Simulation summary

* Nb<sub>3</sub>B<sub>4</sub> (space group Immm), pH: 0: a Pourbaix diagram (r²SCAN, with tabulated energies of ions and oxides) aqueous decomposition free energy ΔG<sub>pbx</sub> at 0.3 V and pH 0 3.33 eV atom⁻¹, fraction of non-O, non-H atoms dissolved or released as gas at pH 0 and 0.3 V 57 %, Pilling–Bedworth ratio for the O-containing solids formed at pH 0 and 0.3 V 1.7